Computed values

Within DFT-HSE06, double perovskite TbNaCs<sub>2</sub>Cl<sub>6</sub> is found to have a net magnetic moment μ of 0.60 Bohr magnetons per atom.
Within DFT-r2SCAN, Ni<sub>4</sub>CoY<sub>2</sub>Si<sub>3</sub> (space group P-4m2) (-2% uniaxial strain along [100]) is found to have a net magnetic moment μ of 0.23 Bohr magnetons per atom.
CsCl-type CoSi (space group Pm-3m) was studied in HSEsol, where its net magnetic moment μ equals 0.47 Bohr magnetons per atom.
Within DFT (LDA), AlMn<sub>3</sub>Te<sub>6</sub> (space group Pm) (at 1.5 GPa) is found to have a net magnetic moment μ of 0.89 Bohr magnetons per atom.
Within DFT-HSE06, HgEu<sub>3</sub>STe<sub>3</sub> (space group R3m) (+3% biaxial strain in the (11-20) plane, other dimensions held) is found to have a net magnetic moment μ of 2.62 Bohr magnetons per atom.
CrV<sub>3</sub>N<sub>4</sub> (space group R-3m) was studied in PBEsol+SOC (remark: doubtful), where its net magnetic moment μ equals 0.25 Bohr magnetons per atom.
Within DFT-PBEsol, FeHfGe (space group P6<sub>3</sub>/mmc) is found to have a net magnetic moment μ of 0.05 Bohr magnetons per atom.
Within DFT-HSE06, PuCeBa<sub>2</sub>O<sub>6</sub> (space group Fm-3m) is found to have a net magnetic moment μ of 0.40 Bohr magnetons per atom.
PbVO<sub>2</sub> (space group R-3m) (spins up-up-down-down) was studied in DFT-r2SCAN, where its net magnetic moment μ equals 0.00 Bohr magnetons per atom.
SnNbTi<sub>2</sub> (space group P4<sub>2</sub>/mmc) was studied in DFT-r2SCAN, where its net magnetic moment μ equals 0.44 Bohr magnetons per atom.
Within rVV10, C16H28CuN2O2 (space group C2/c) (-2.25% biaxial strain in the (100) plane) is found to have a net magnetic moment μ of 0.02 Bohr magnetons per atom.
Ni<sub>4</sub>Pt (space group I4/m) (+2.4% biaxial strain in the (001) plane) was studied in DFT-PBEsol, where its net magnetic moment μ equals 0.57 Bohr magnetons per atom.
Within DFT-HSE06, HfTa2VO8 (space group C222) is found to have a net magnetic moment μ of 0.25 Bohr magnetons per atom.
Within DFT-HSE06, Ca2CoOsO6 (space group I4/m) (remark: doubtful) is found to have a net magnetic moment μ of 0.09 Bohr magnetons per atom. In experiments on Ca2CoOsO6 (P21/c), the saturation moment per atom is 0.177 μB (powder, 5 K, SQUID hysteresis loop to 5 T).
AlNdSi<sub>2</sub> (space group P-3m1) was studied in GAM, where its net magnetic moment μ equals 0.95 Bohr magnetons per atom.
Pt3Ni (space group P4/mmm) (-0.8% uniaxial strain along [001]) was studied in vdW-DF-C09, where its net magnetic moment μ equals 0.28 Bohr magnetons per atom.